DFT (PBEsol) gives ordered Si0.5Ge0.125Sn0.375 (space group P2, No. 3) (+1% uniaxial strain along [010]) a theoretical band gap of 0.00 eV.
DFT (PBE) predicts that La3FeAl2O9 (space group P4/mmm, No. 123) has a theoretical band gap of 0.00 eV.
HSE06 hybrid DFT predicts that an ultrathin sheet of MnClI (remark: not the ground state) has a theoretical band gap of 3.04 eV.
PBE0 predicts that cubic dirubidium telluride has a theoretical band gap of 3.41 eV. When Rb2Te (phase not stated) is measured, the band gap is 3.3 eV.
LDA (VWN) predicts that CsPbI3 (space group Pm-3m) (on the lattice of CsPbBr3) has a theoretical band gap of 0.43 eV.
DFT (PBE) gives cubic perovskite KNiF3 (space group Pm-3m) (remark: doubtful) a theoretical band gap of 1.30 eV. In the lab, KNiF3 (Pm-3m) shows a band gap of 6.2 eV (cubic perovskite, approximate value).
DFT (PBEsol) predicts that ordered In0.4Ga0.6As (space group R3m, No. 160) (on the lattice of In2Ga3P5) has a theoretical band gap of 0.29 eV. Experimentally, In0.4Ga0.6As (alloy, F-43m) has a band gap of 0.9 eV (polycrystal, direct, n-type, extrapolated to 0 K, optical absorption).
RPBE+D3 gives ordered Mg0.5Zn0.5Se (space group P3m1, No. 156) (+2.25% uniaxial strain along [11-20], other dimensions held) a theoretical band gap of 1.60 eV.
HSE06@PBE gives orthorhombic germanium(II) sulfide (space group Pnma, No. 62) (-1% uniaxial strain along [001]) (remark: doubtful: the k-points may have missed a band edge, or a crossing of bands) a theoretical band gap of 1.57 eV. In the lab, unstrained GeS (orthorhombic, Pnma) shows a band gap of 1.65 eV (direct).
r2SCAN meta-GGA predicts that CsNC (space group Amm2, No. 38) has a theoretical band gap of 4.70 eV.
HSE06 hybrid DFT predicts that Rb2ScAgBr6 (space group I4/mmm) has a theoretical band gap of 4.16 eV.
HSE06@PBE predicts that YInGa4N6 (space group Cm, No. 8) (+2.4% biaxial strain in the (010) plane) has a theoretical band gap of 2.24 eV.
DFT-LDA gives Cs2In2Br3F3 (space group R3m, No. 160) a theoretical band gap of 2.33 eV.
revPBE gives PbGe (space group F-43m, No. 216) (+1.5% biaxial strain in the (110) plane) a theoretical band gap of 0.00 eV.
r²SCAN+rVV10 gives yttrium(III) oxide (Y2O3) (space group P6/mmm, No. 191) a theoretical band gap of 2.23 eV. In the lab, Y2O3 (Ia-3) shows a band gap of 5.6 eV (approximate value).
HSEsol predicts that Al2B4N3P3 (space group Amm2, No. 38) has a theoretical band gap of 1.26 eV.
DFT (PBEsol) gives Pd4GeHf (space group P-6m2) a theoretical band gap of 0.00 eV.
GW (G0W0 from PBE) gives MoSSe (space group P63mc, No. 186) (remark: doubtful) a theoretical band gap of 1.12 eV. Experiment gives MoSSe (Janus 1H monolayer, P3m1) an optical gap of 1.75 eV (monolayer, 77 K, photoluminescence).
HSE06@PBE gives LaYAl2O6 (space group P4/mmm, No. 123) a theoretical band gap of 4.85 eV.
HSE06@PBE gives Sr3HfZr2O9 (space group P4/mmm, No. 123) a theoretical band gap of 5.26 eV.
AM05 predicts that MnPd2Sb (space group P4/mmm, No. 123) (spins alternating (110) planes) has a theoretical band gap of 0.00 eV.
DFT (PBEsol) gives TiMoSeS (space group P3m1) a theoretical band gap of 0.00 eV.
HSE06 hybrid DFT gives Al3PAs2 (space group P3m1, No. 156) (on the lattice of Ga3PAs2) a theoretical band gap of 2.20 eV.
DFT (PBE) gives Na5LiS6 (space group Amm2) (-2.25% biaxial strain in the (001) plane, other dimensions held) a theoretical band gap of 0.60 eV.
DFT (PBE) gives SrCoSeO2 (space group P4/mmm) a theoretical band gap of 0.00 eV.
GFN1-xTB (tight binding) predicts that willemite-II trisilicon tetranitride (+1.5% uniaxial strain along [111], other dimensions held) has a theoretical band gap of 4.53 eV. Measurements on unstrained Si3N4 (amorphous) find a band gap of 5.0 eV (stoichiometric).
MS2 predicts that beta-tin Ge (space group I41/amd) has a theoretical band gap of 0.00 eV.
DFT (PBEsol) gives GeSi2O6 (space group C222) (at 12 GPa) a theoretical band gap of 4.51 eV.
revPBE gives CaGaGeH (space group P3m1, No. 156) a theoretical band gap of 0.51 eV.
DFT (PBE) gives GaAlSe3 (space group C2/m, No. 12) (remark: doubtful: the gap is so narrow that the bands may be crossed or inverted) a theoretical band gap of 0.14 eV.
DFT (PBEsol) predicts that Ga6PAs3Sb2 (space group P3m1) (on the lattice of In6PAs3Sb2) has a theoretical band gap of 0.00 eV.
r2SCAN meta-GGA gives ordered Sn0.5Ge0.5Se (space group Pmn21, No. 31) (-2.25% biaxial strain in the (010) plane) (remark: doubtful: the gap is so narrow that the bands may be crossed or inverted) a theoretical band gap of 0.13 eV.